Computed values

1. CuNiTe2 (No. 164): PET-OMat-S (machine-learned potential) (remark: without LO-TO splitting) maximum zone-center phonon frequency (no LO-TO splitting) 170 1/cm
2. ordered MoS1.5Se0.5 (No. 11): HSE06@PBE theoretical bandgap energy 1.29 eV; vs experimental value: MoS1.5Se0.5 (alloy, P63/mmc): optical gap = 1.79 eV (1 layer, photoluminescence)
3. IrWO5 (Pm): GGA-PBEsol theoretical bandgap energy 0.00 eV
4. GeO6Si2 (No. 5), neutral interstitial F, 36-atom cell, from the pure elements: GGA-PBE formation enthalpy 0.51 eV
5. SnZr3 (No. 225), neutral Sn vacancy, 32-atom cell, Zr-rich: r2SCAN+SOC (remark: doubtful: it includes the strain energy of another functional's geometry) formation enthalpy 2.75 eV
6. ordered Sb2Se1.5Te1.5 (No. 12), (010) face, 8.3 Å film: HSE theoretical smallest valence-to-conduction band gap at the same k-point 1.506 eV
7. Li3Cd (Fm-3m), (110) surface, 7.0 Å film: GGA-PBEsol mean density of states in a window of roughly ±0.2 eV centred on E_F 0.585 states/eV per atom
8. Al2LaO6Y (No. 155), neutral Y on the La site, 40-atom cell: HSEsol theoretical widest gap in the density of states around E_F 6.302 eV, theoretical energy of the lowest unoccupied state relative to the highest occupied state 6.302 eV
9. ordered Al0.5Ga0.5N (No. 26): GGA-PBEsol ρ_calc 4.745 g/cc, average nearest-neighbor distance ⟨d_NN⟩ 1.905 angstrom, mean separation ⟨d⟩ between gallium and its 4 closest neighbors 1.949 angstrom, mean separation ⟨d⟩ between aluminum and its 4 closest neighbors 1.894 angstrom
10. GeO6SiSn (No. 1): vdW-DF electron band mass 0.49 m_e
11. Al4N3P (No. 215): GGA-PBE speed of sound (shear waves, polycrystal) 5.439 km/s, Debye temperature from elastic constants 767.4 K
12. gallium monophosphide: PBEsol+D3 atomic volume 20.1 Å³/atom; vs experimental value: volume = 20.24 Å³/atom (diffraction)
13. GaAlB3N5 (R3m): PET-OMat-S (machine-learned potential) C44 146.8 GPa
14. ordered Sb2S1.5Se1.5 (No. 11): HSE06@PBE theoretical bandgap energy 1.32 eV; vs experimental value: Sb2S1.5Se1.5 (alloy, Pnma): band gap = 1.33 eV (nanostructure, optical absorption)
15. YN (P63/mmc), neutral Y vacancy, 48-atom cell: GGA-PBEsol (remark: doubtful: the moment doesn't fit the electron count, so bands are partly filled on this k-mesh) net spin magnetization integrated over the cell 1.426 Bohr magnetons, highest spin moment of any atom 0.073 Bohr magnetons
16. copper indium selenide (No. 31): PET-MAD-S 1.6 (machine-learned potential) atomic volume 24.6 Å³/atom; vs experimental value: CuInSe2 (I-42d): volume = 24.24 Å³/atom (diffraction)